In the lab, AgGaS2 (I-42d) shows a band gap of 2.7 eV (chalcopyrite, 298 K).
Task: estimate the PBE result for chalcopyrite AgGaS2 (I-42d).
Answer: theoretical E_gap 1.04 eV

Q: What does PBE+rVV10L give for the (010) face of Ge2Sb2Te5 (Cm, No. 8) (6.0 Å thick layer)?
A: The CBM depth below vacuum is 3.81 eV.

Q: What does PBEsol give for the (010) surface of MgCd2HgSe4 (Cm) (10.7 Å film)?
A: The valence band maximum below the vacuum level is 5.72 eV.

Q: What does PBE give for the (100) face of GaSb (I-4m2, No. 119) (8.3 Å thick layer)?
A: The nearest-neighbor distance averaged over all atoms is 2.847 angstrom, the slab thickness between the outermost nuclei is 5.815 angstrom and the minimum distance between any two atoms is 2.805 angstrom.

Q: What does PET-OMAD-S+D3(BJ) (machine-learned potential) give for Zn3SSe2 (Cmc2_1, No. 36)?
A: The ΔE_f is -0.69 eV/atom.

Task: estimate the PBEsol result for Zn2Hg6SeSTe6 (R3m).
Answer: ΔE_f -0.21 eV/atom

Q: What does WC give for a film, in (10-10) orientation, of TaN (~8 Å thick, outermost Ta replaced by Hf)?
A: The DOS near E_F (about ±0.2 eV) is 0.346 states/eV per atom.

Task: estimate the r2SCAN result for a neutral Hf vacancy (site 1 of 2) in Hf3Zr2N5 (R-3m) (40-atom cell, from the pure elements) (remark: doubtful).
Answer: formation enthalpy 2.54 eV

Task: estimate the PBE result for zinc replacing tin (Zn_Sn) in Mn2HgSn (Pmmm, No. 47) (sublattice concentration 1/8).
Answer: substitution energy -0.23 eV

Q: What does optB86b-vdW give for the (010) surface of InSb (Pmmn) (9.1 Å film) (remark: doubtful: it includes the strain energy of another functional's geometry)?
A: The surface energy γ is 0.52 J/m².

Task: estimate the PBE result for the (11-20) face of ordered HgS0.5Se0.5 (P3m1, No. 156) (6.4 Å thick layer).
Answer: CBM depth below vacuum 4.33 eV

Q: What does PBE+D3(BJ) give for a neutral missing oxygen atom (v_O) (next to 1 Ge and 2 Sn) in ordered Sn0.5Ge0.5O2 (Cmmm, No. 65) (supercell size: 24 atoms, reference: pure elements) (remark: doubtful: it includes the strain energy of another functional's geometry)?
A: The formation enthalpy is 3.38 eV.

Q: What does PBE give for a film, in (001) orientation, of Ag (~12 Å thick, outermost Ag replaced by Pt)?
A: The work function φ is 5.75 eV.

When W (Im-3m) is measured, the mean surface energy is 2.9 J/m².
Q: What does LDA (VWN) give for the (111) face of W (7.3 Å thick layer) (remark: doubtful: it includes the strain energy of another functional's geometry)?
A: The surface energy γ is 4.10 J/m².

Task: estimate the PBE result for O substituting for N in Hf4CN3 (Pm-3m) (1 in 12).
Answer: DOS near E_F (about ±0.4 eV) 0.275 states/eV per atom

Q: What does LDA give for InAlSbP (Cm)?
A: The ΔE_f is -0.22 eV/atom.

Task: estimate the AM05 result for Se3S (Im-3m, No. 229) (remark: doubtful: the cell and its end members may not have kept one structure).
Answer: mixing enthalpy (reference states: S and Se, both in space group Pm-3m) 14.37 meV/atom

Task: estimate the PBEsol result for GaAlSe3 (R3c, No. 161).
Answer: bulk elastic modulus 78 GPa

Task: estimate the PBEsol result for ordered PbZr0.5Ti0.5O3 (Amm2, No. 38) (remark: doubtful).
Answer: effective mass of electrons 0.46 m0

In the lab, Se (P3121) shows a volume of 27.10 Å³/atom (diffraction).
Q: What does PBE+D3(BJ) give for Se (P3_121, No. 152)?
A: The V/N is 24.2 Å^3/atom.

Q: What does PBE+D3(BJ) give for Si substituting for Ga in InGaSe2 (P-6m2) (1 in 8) (remark: doubtful)?
A: The M_tot per cell is 0.104 μB and the highest spin moment of any atom is 0.009 μB.

Task: estimate the PBEsol result for zirconium replacing tantalum (Zr_Ta) in TaW3Mo2 (Cm, No. 8) (25% Zr-doped) (remark: doubtful: the average over energy may be far from the value at the Fermi level itself, and can even change the other way).
Answer: DOS near E_F (about ±0.4 eV) 0.450 states/eV per atom

Task: estimate the MACE-MPA-0 (machine-learned potential) result for Mg3Li2Au (P-3m1).
Answer: ΔE_f -0.32 eV/atom

Task: estimate the r²SCAN+D3(BJ) result for CdTeMoO6 (P-421m).
Answer: effective mass of electrons 1.65 m0

In the lab, HgSe (F-43m) shows a shear modulus of 14.8 GPa (isotropic average of measured elastic constants), a C11 of 62.2 GPa (zinc blende, 292 K, ultrasound), a C12 of 43.1 GPa (at 300 K, by pulse-echo sound-velocity measurements), a C44 of 22 GPa (at 300 K, by pulse-echo sound-velocity measurements) and a Poisson's ratio of 0.361 (isotropic average of measured elastic constants).
Q: What does Stillinger-Weber (force field) give for tiemannite (HgSe)?
A: The shear modulus (VRH average) is 18.81 GPa, the Young's modulus E in the Hill approximation is 50.32 GPa, the second-order elastic constant C11 is 70.47 GPa, the second-order elastic constant C12 is 42.16 GPa, the second-order elastic constant C44 is 22.76 GPa and the ν_VRH is 0.338.

Task: estimate the PBE result for a neutral missing gallium atom (v_Ga) in SC16 GaAs (32-site supercell).
Answer: average nearest-neighbor outward relaxation at the defect site -0.010 angstrom and greatest distance moved by any host atom 0.446 angstrom

Q: What does PBE give for gallium replacing aluminum (Ga_Al) in ZnAl2 (P-3m1, No. 164) (biaxially strained by -3% in the (0001) plane ({111} in cubic notation), 12.5% replaced by gallium)?
A: The DOS near E_F (about ±0.4 eV) is 0.321 states/eV per atom.

Q: What does PBEsol give for a neutral missing selenium atom (v_Se) in ordered Mg0.5Cd0.5S0.5Se0.5 (P3m1, No. 156) (36-site supercell)?
A: The average nearest-neighbor outward relaxation at the defect site is -0.318 angstrom and the greatest distance moved by any host atom is 0.891 angstrom.

Measurements on bulk MoWS4 (alloy, P63/mmc) find a smallest direct gap of 1.85 eV (photoluminescence).
Q: What does HSE06 give for a sheet of MoWS4 (C2/m) (2 layers)?
A: The theoretical minimum direct band gap is 2.223 eV.

Task: estimate the rev-vdW-DF2 result for the (001) surface of CoNi (Fd-3m) (3.5 Å film).
Answer: total magnetic moment per atom 1.26 Bohr magnetons per atom

In the lab, MoTe2 (P21/m) shows a formation enthalpy of -84 kJ/mol (powder, 298.15 K, quoted from O'Hare and Hope).
Q: What does PBE+D3(BJ) give for MoTe2 (P21/m)?
A: The ΔE_f is -0.25 eV/atom.

Task: estimate the HSE06 result for LaY3Al4O12 (Im-3m, No. 229).
Answer: theoretical E_gap 4.53 eV